Simulation summary

RPBE gives SnGe4STe4 (Cm) a computed maximum gap around the Fermi energy of 0.695 eV and a computed ε(lowest unoccupied) − ε(highest occupied) of 0.695 eV.
r2SCAN0 gives Mg substituting for Sc in Sc2Ti2O7 (C2/m) (25% Mg) a computed maximum gap around the Fermi energy of 4.787 eV, a computed ε(lowest unoccupied) − ε(highest occupied) of 0.000 eV, a total magnetization of the cell of 1 Bohr magnetons and a maximum local spin moment of 0.197 Bohr magnetons.
DFT (PBEsol) gives the point defect Ti_In in InAl3N4 (P3m1) (1 of 4 replaced) (remark: doubtful: the moment doesn't fit the electron count, so bands are partly filled on this k-mesh) a computed maximum gap around the Fermi energy of 2.112 eV and a computed ε(lowest unoccupied) − ε(highest occupied) of 0.000 eV.
RPBE gives the point defect Cu_i^{×} in Na4SnO4 (P-1) (simulation box of 36 atoms) a computed maximum gap around the Fermi energy of 1.590 eV and a computed ε(lowest unoccupied) − ε(highest occupied) of 0.000 eV.
DFT (PBE) gives Hf3ZrO8 (I-42m) a computed maximum gap around the Fermi energy of 4.426 eV and a computed ε(lowest unoccupied) − ε(highest occupied) of 4.426 eV.
HSE06@PBE predicts that beta-KBiS2 has a computed maximum gap around the Fermi energy of 2.214 eV and a computed ε(lowest unoccupied) − ε(highest occupied) of 2.214 eV. Measurements on it find a band gap of 1.55 eV (powder, diffuse reflectance).
vdW-DF-cx gives the point defect Ga_In^{×} (next to 1 In and 3 Se) in In2Ga2S3Se (P3m1) (32-atom simulation cell, +1.5% equibiaxial strain parallel to (0001)) a computed maximum gap around the Fermi energy of 0.551 eV and a computed ε(lowest unoccupied) − ε(highest occupied) of 0.551 eV.
PBE+D3(BJ) predicts that W2Mo2S3Se5 (P3m1) has a computed maximum gap around the Fermi energy of 0.660 eV and a computed ε(lowest unoccupied) − ε(highest occupied) of 0.660 eV.
mBJ gives the point defect P_Ge (site 3 of 7) in Ge7Si (R3m) (1 of 28 replaced) a computed maximum gap around the Fermi energy of 0.427 eV and a computed ε(lowest unoccupied) − ε(highest occupied) of 0.000 eV.
hybrid DFT (HSE06) gives ZnCdTe2 (I-42d) a computed maximum gap around the Fermi energy of 1.873 eV and a computed ε(lowest unoccupied) − ε(highest occupied) of 1.873 eV.
HSE06@PBE gives K2Te (Immm) (biaxially strained by +1% in the (110) plane) a computed maximum gap around the Fermi energy of 2.795 eV and a computed ε(lowest unoccupied) − ε(highest occupied) of 2.795 eV.
r2SCAN+D3(BJ) gives the point defect As_S in Hf2ZrS2Se4 (Cm) (1 of 6 replaced) (remark: doubtful) a computed maximum gap around the Fermi energy of 0.505 eV.